## Ga7MgCa2 (P-4m2)
PET-OMat-S (machine-learned potential) results
formation energy per atom: -0.4 eV/atom

## SnZnO3, nanosheet, two monolayers in the same orientation, oxygen above zinc
r2SCAN+D3(BJ) results
remark: doubtful
E_vac − EF: 5.3 eV

## RuCo3Y2Si2Ge2 (Pmm2), superlattice with 1/1 periodicity
PET-OMat-S (machine-learned potential) results
formation energy per atom: -0.7 eV/atom

## BiMnNi6 (R-3m), superlattice with 2/2 periodicity
HISS results
calculated electronic band gap: 0.0 eV

## ordered TiWS2.5Se1.5 (Cm)
rev-vdW-DF2 results
average volume per atom: 19 Å3/atom

## Heusler GaFeCo2
HISS results
net magnetic moment μ: 1.5 Bohr magnetons per atom
lab value: saturation moment per atom 1.292 μB

## SnHf2 (I4/mmm)
SCAN results
near-Fermi-level density of states (DOS, window half-width ≈ 0.4 eV): 0.581 states/eV per atom

## Cu3Au-type Ni3Mn
DFT-LDA results
calculated electronic band gap: 0.0 eV
lab value: band gap 0 eV (ordered fcc, metallic, no gap)

## Mn4Fe2Pb3Ge3 (Pmmm), 1 + 1 superlattice
PET-OMat-S (machine-learned potential) results
G_VRH: 56.07 GPa
polycrystalline Young's modulus (Hill): 137.2 GPa
polycrystalline Poisson's ratio ν (Hill average): 0.224
longitudinal sound speed in the polycrystalline material: 4.111 km s⁻¹
polycrystalline shear wave velocity: 2.453 km s⁻¹
Debye temperature (elastic): 312.0 K

## YSi2 (P6/mmm)
PET-OMAD-S (machine-learned potential) results
average volume per atom: 19 Å3/atom
lab value: volume 17.53 Å³/atom (diffraction)

## CdMgC3 (P2/c), superlattice with 2/2 periodicity
GGA-PBEsol results
absorption edge at α = 10 μm⁻¹: 1.522 eV
reflectance R at λ = 589 nm: 36.95 %
index of refraction at 589 nm: 3.709
extinction coefficient κ (λ = 589 nm): 1.165
index of refraction at 193 nm: 1.847
extinction coefficient κ (λ = 193 nm): 1.514

## V4CrZrC2 (Amm2), superlattice with 1/1 periodicity
SevenNet-0 (machine-learned potential) results
remark: doubtful: it relaxed to a cell whose proportions differ from the given one's by over 8%
average volume per atom: 12 Å3/atom

## CrNbB3 (Amm2), superlattice with 1/1 periodicity
GGA-PBEsol results
average volume per atom: 9 Å3/atom

## NbWC2 (Pmc21), 2 + 2 superlattice
r²SCAN results
calculated electronic band gap: 0.0 eV

## ZnCo4Hf (F-43m)
r²SCAN results
near-Fermi-level density of states (DOS, window half-width ≈ 0.4 eV): 0.890 states/eV per atom
spin polarization near the Fermi level: -51.89 %
highest spin magnetic moment among all atomic sites: 1.653 μ_B

## In2SeSH2 (P1), 1 + 1 superlattice
MS0 results
hole conductivity effective mass (directional harmonic mean): 2.897 m_0

## Cu2MoTaTi2 (P4mm), superlattice with 1/1 periodicity
EAM (force field) results
Debye temperature (elastic): 322.5 K

## Ti2AgAu (Pmm2), 1 + 1 superlattice
MACE-MPA-0 (machine-learned potential) results
G_VRH: 34.39 GPa
polycrystalline Young's modulus (Hill): 94.28 GPa
highest Gamma-point phonon wavenumber of the calculated cell: 200.1 1/cm
polycrystalline Poisson's ratio ν (Hill average): 0.371
longitudinal sound speed in the polycrystalline material: 4.143 km s⁻¹
polycrystalline shear wave velocity: 1.879 km s⁻¹

## ordered Na0.5Li0.5TiS2 (P21/m), superlattice with 2/2 periodicity
HSE results
near-Fermi-level density of states (DOS, window half-width ≈ 0.4 eV): 0.279 states/eV per atom

## Pt3Al3Nb2 (Pmmm), superlattice with 1/1 periodicity
GGA-PBEsol results
near-Fermi-level density of states (DOS, window half-width ≈ 0.4 eV): 0.712 states/eV per atom

## PtNi4Fe (Amm2)
EAM (force field) results
average volume per atom: 11 Å3/atom

## rock-salt ZrC (Fm-3m)
GGA-PBEsol results
polycrystalline Poisson's ratio ν (Hill average): 0.209
longitudinal sound speed in the polycrystalline material: 8.312 km s⁻¹
polycrystalline shear wave velocity: 5.043 km s⁻¹
Debye temperature (elastic): 710.3 K
lab value: Poisson's ratio 0.196 (cubic, 293 K, polycrystal average from single-crystal data), longitudinal speed of sound 8.24 km/s (298 K), Debye temperature 617 K (NaCl type, 298 K, diffraction, X-ray Debye-Waller factors)

## AlMo2Nb (P4/mmm)
DFT-LDA results
near-Fermi-level density of states (DOS, window half-width ≈ 0.4 eV): 0.943 states/eV per atom

## ordered MgPtAl0.5Ga0.5 (P-3m1), superlattice with 2/2 periodicity
DFT-LDA results
remark: doubtful: it includes the strain energy of another functional's geometry
formation energy per atom: -0.8 eV/atom

## Y2BiO2 (I4/mmm)
r²SCAN results
remark: doubtful
index of refraction at 589 nm: 0.935
extinction coefficient κ (λ = 589 nm): 0.229

## Ag4SiGeS2Te4 (Cm), 1 + 1 superlattice
GW (G0W0@r2SCAN) results
calculated electronic band gap: 0.9 eV

## PtCsFrH2 (I4mm), superlattice with 1/1 periodicity
GGA-PBEsol results
electron band mass: 0.34 m_0

## Au8PdAgSr2 (P-6m2), superlattice with 1/1 periodicity
r²SCAN results
average volume per atom: 21 Å3/atom

## oP10-CrB4
rMGGAC results
near-Fermi-level density of states (DOS, window half-width ≈ 0.4 eV): 0.116 states/eV per atom

## NiSi (Pmmn)
GGA-PBEsol results
near-Fermi-level density of states (DOS, window half-width ≈ 0.4 eV): 0.280 states/eV per atom

## K6OS2 (P-3m1)
mBJ results
remark: doubtful
hole conductivity effective mass (directional harmonic mean): 6.275 m_0

## PtNiNb (Pmmn), superlattice with 2/2 periodicity
rMS-RPBEl results
calculated electronic band gap: 0.0 eV